Computed values

Sr2ZnN2 (space group I4/mmm, no. 139)
functional: HSE
average volume per atom: 19.0 Å³/atom
experimental value: volume = 19.24 Å³/atom (diffraction)

NdMnReO6 (space group Pna21)
functional: r2SCAN+U
average volume per atom: 12.5 Å³/atom

Y7Pt3 (space group P63mc)
functional: r²SCAN
average volume per atom: 26.9 Å³/atom

V2WGaB5 (space group P-6m2, no. 187)
functional: GGA-PBE
average volume per atom: 9.6 Å³/atom

barium tetrafluoroborate (space group Fm-3m, no. 225)
functional: r²SCAN
average volume per atom: 18.9 Å³/atom
experimental value: Ba(BF4)2 (C2/m): volume = 12.61 Å³/atom (200 K, diffraction)

BiMoBO6 (space group P21, no. 4)
functional: r2SCAN+rVV10
average volume per atom: 12.6 Å³/atom

gamma-indium monoselenide (space group R3m, no. 160)
functional: vdW-DF3-opt2
average volume per atom: 29.5 Å³/atom

RbTlSr2F6 (space group Fm-3m, no. 225)
functional: r2SCAN0
average volume per atom: 20.8 Å³/atom

gadolinium indate (space group P63/mmc, no. 194)
functional: r²SCAN
average volume per atom: 14.5 Å³/atom
experimental value: GdInO3 (P63cm): volume = 14.27 Å³/atom (273 K, diffraction)

ordered InSb0.5As0.5 (space group P-4m2, no. 115)
functional: r²SCAN
average volume per atom: 31.8 Å³/atom

Ca2CoO2Br2 (space group I4/mmm, no. 139)
functional: r2SCAN+U+rVV10
average volume per atom: 18.2 Å³/atom

Cu2Mg2Se2S (space group R3m)
functional: HSEsol
average volume per atom: 17.3 Å³/atom

RbMnFeF6 (space group F-43m, no. 216)
functional: HSE
average volume per atom: 15.1 Å³/atom

Ca2Os2O7 (space group Imm2)
functional: r²SCAN
average volume per atom: 12.3 Å³/atom
experimental value: Ca2Os2O7 (Imma): volume = 12.22 Å³/atom (diffraction)

Ag2MnO2 (space group R-3m, no. 166)
functional: r2SCAN+rVV10
average volume per atom: 13.0 Å³/atom

Li2MgTiO4 (space group P4/nmm, no. 129)
functional: r²SCAN
average volume per atom: 8.8 Å³/atom

potassium metathioborate (space group C2/m, no. 12)
functional: r2SCAN+rVV10
average volume per atom: 22.1 Å³/atom
experimental value: KBS2 (R-3c): volume = 24.41 Å³/atom (diffraction)

lead(II) selenide (space group P63/mmc, no. 194)
functional: r2SCAN+rVV10
average volume per atom: 29.1 Å³/atom
experimental value: PbSe (Fm-3m): volume = 28.71 Å³/atom (diffraction)

Li2HgSc2Te5 (space group R3m)
functional: r2SCAN+rVV10
average volume per atom: 27.3 Å³/atom

LiMn2F6 (space group C2/c, no. 15)
functional: GGA-PBE
average volume per atom: 11.8 Å³/atom

palladium trichloride (space group R-3c, no. 167)
functional: r2SCAN+rVV10
average volume per atom: 20.9 Å³/atom

AgYF4 (space group I4/mcm)
functional: r²SCAN
average volume per atom: 14.4 Å³/atom

U3BiN (space group Pm-3m, no. 221)
functional: r²SCAN
average volume per atom: 22.9 Å³/atom

C2N2S (space group Cmcm)
functional: r2SCAN+D4
average volume per atom: 19.0 Å³/atom
experimental value: C2N2S (Pbca): volume = 18.88 Å³/atom (diffraction)